Benchmark for LaP3O9 (C2221)

### Volume
| source | value | notes |
|---|---|---|
| DFT (r2SCAN) | 14.02 Å³/atom | calculated |
| hybrid DFT (HSE06) | 14.13 Å³/atom | calculated |
| r2SCAN+rVV10 | 13.77 Å³/atom | calculated |
| DFT (PBEsol) | 13.92 Å³/atom | calculated |
| r2SCAN0 | 13.87 Å³/atom | calculated |
| SevenNet-l3i5 (machine-learned potential) | 14.41 Å³/atom | calculated |
| experiment | 13.90 Å³/atom | diffraction |